Simulation summary

1. ZrTi2O in Cmmm, orthorhombic: DFT-HSE06 volume 14.6 Å³ per atom
2. AuAg2Zn in P4/mmm, tetragonal: rMS-RPBEl volume 16.4 Å³ per atom
3. ordered PbS0.4Se0.6 in R3m, rhombohedral: DFT (LDA) volume 33.7 Å³ per atom
4. GaAl2N3 in P4/nmm, tetragonal: PET-OMAD-S (machine-learned potential) volume 8.7 Å³ per atom
5. BaSr2CaSe4 in P2/m, monoclinic: rev-vdW-DF2 volume 31.4 Å³ per atom
6. Sr2CrNbO6 in C2/m, monoclinic: CAM-B3LYP (remark: not the ground state) volume 12.2 Å³ per atom
7. La2Zn2AsSbO2 in P4mm, tetragonal, +2.4% biaxial strain in the (001) plane: DFT-PBEsol volume 19.9 Å³ per atom
8. YRhIn2 in Cmcm, +0.8% biaxial strain in the (100) plane: DFT-HSE06 volume 21.7 Å³ per atom
9. Zr3ZnN in Pm-3m: DFT-HSE06 volume 17.3 Å³ per atom
10. AlGaPSb in Pmc21, orthorhombic: DFT-HSE06 volume 24.5 Å³ per atom
11. Ru2O3 in R-3c: DFT (LDA) volume 10.1 Å³ per atom
12. Fr2ZnF4 in I4/mmm, tetragonal: DFT-r2SCAN volume 20.0 Å³ per atom
13. CuAgIn2S2Se2 in P1: MACE-MPA-0 (machine-learned potential) volume 25.3 Å³ per atom
14. chalcopyrite CuInSe2, at 2 GPa: DFT-r2SCAN volume 23.8 Å³ per atom; vs expt.: CuInSe2 (I-42d) at ambient pressure: volume = 24.29 Å³/atom (diffraction)
15. Y3B2 in R-3m, rhombohedral: r²SCAN+D3(BJ) volume 22.9 Å³ per atom
16. TiTaMnIr in F-43m, cubic: AM05 volume 14.3 Å³ per atom